Formula & Symmetry & System & Functional & Remark & Result & measured \\
\hline
Hf4N3 & I4/mmm & - & GGA-PBEsol & - & density of states within about 0.2 eV of the Fermi level 0.424 states/eV per atom & - \\
cubic perovskite CaMoO3 & Pm-3m & - & PET-MAD-S 1.6 (machine-learned potential) & - & volume 12 Å³/atom & CaMoO3 (Pnma): volume 11.84 Å³/atom (diffraction) \\
TaPbS2 & P63/mmc & - & DFT-LDA & doubtful & density of states within about 0.2 eV of the Fermi level 0.346 states/eV per atom & - \\
ReMoC2Se2 & P2/m & lattice fixed to that of MoCrC2Se2 & DFT-LDA & - & calculated band gap 0.0 eV & - \\
VTi3O8 & P-4m2 & external pressure of 2.5 GPa & GGA-PBEsol & - & net moment 0.1 μB/atom & - \\
Pb2ZrSnO6 & Fm-3m & - & SevenNet-0 (machine-learned potential) & without LO-TO splitting & top optical phonon 781 cm-1 & - \\
1T-HfSe2 & P-3m1 & - & GW (G0W0 from LDA) & - & calculated smallest direct gap 2.012 eV & smallest direct gap 2.02 eV (1T, reflectivity) \\
AlGe2TaO6 & Fm-3m & external pressure of 2 GPa & GGA-PBE & - & volume 11 Å³/atom & - \\
HgCdI4 & P-4m2 & - & PBEsol+D3(BJ) & - & energy of formation -0.8 eV/atom & - \\
K2AgNbS4 & Fddd & - & r2SCAN meta-GGA & - & volume 28 Å³/atom & volume 27.62 Å³/atom (diffraction) \\
Ga8Se5S3 & Cm & - & r2SCAN+D3(BJ) & - & shortest distance from S to its first shell of neighbours 2.336 Å; longest distance from S to its first shell of neighbours 2.352 Å & - \\
CoCuCs2F6 & Fm-3m & - & PET-OMat-S (machine-learned potential) & without LO-TO splitting & top optical phonon 330 cm-1 & - \\
TaTi2NbGe4 & Pmmm & external pressure of 16 GPa & GGA-PBEsol & - & volume 15 Å³/atom & - \\
ZnCd2MgSe4 & P3m1 & - & GGA-PBEsol & without LO-TO splitting & top optical phonon 299 cm-1 & - \\
Nb3TaP4 & C2/m & - & LAK & doubtful: it includes the strain energy of another functional's geometry & energy of formation -0.6 eV/atom & - \\
WTiSi4 & Amm2 & - & SevenNet-0 (machine-learned potential) & without LO-TO splitting & top optical phonon 355 cm-1 & - \\
cubic CdF2 & - & - & PET-OMat-S (machine-learned potential) & - & volume 14 Å³/atom & volume 13.03 Å³/atom (diffraction) \\
rock-salt LaAs & Fm-3m & +1% uniaxial strain along [110] & optB88-vdW & - & lowest optical phonon at the zone centre (negative if imaginary) 125.3 cm⁻¹ & - \\
beta-tin Ge & I41/amd & - & GGA-PBE & - & volume 19 Å³/atom & Ge (Fd-3m): volume 22.64 Å³/atom (298 K, diffraction) \\
cubic perovskite SnRbI3 & - & - & PBE+SOC & - & volume 50 Å³/atom & SnRbI3 (Pnma): volume 41.84 Å³/atom (diffraction) \\
ZnHgS2 & P3m1 & - & optB88-vdW & - & lowest optical phonon at the zone centre (negative if imaginary) 35.19 cm⁻¹ & - \\
Pt6GeSi2 & P-6 & uniaxial strain ∥ [0001]: -1% & r2SCAN meta-GGA & - & volume 15 Å³/atom & - \\
VSSe & - & 2D form, biaxial in-plane strain ε = +0.5% & PBE+U & doubtful & ionization energy 6.4 eV & - \\
BiInSe3 & - & sheet, +2.4% uniaxial strain in its plane, at right angles to a shortest lattice vector & HSE06@PBE & - & calculated smallest direct gap 1.224 eV & - \\